Simulation summary

PBE0 gives MnBi2Te4 (#166) a unit-cell parameter a of 4.334 Å and a c-axis length of 42.860 Å. Experimentally, MnBi2Te4 (R-3m) has a = 4.334, c = 40.931 Å (room-temperature powder XRD).

revPBE+D3 gives vacancy-ordered double perovskite SnRb2Br6 a formation energy of -1.27 eV atom⁻¹.

r2SCAN+rVV10, corrected for spin-orbit coupling predicts that Nb2CuTl3Se12 (#14) has a calculated E_g (direct) of 1.15 eV.

HSE06+D3 gives Zn3P2S8 (#118) a calculated bandgap energy of 3.42 eV. In the lab, it shows a band gap of 3.12 eV (optical).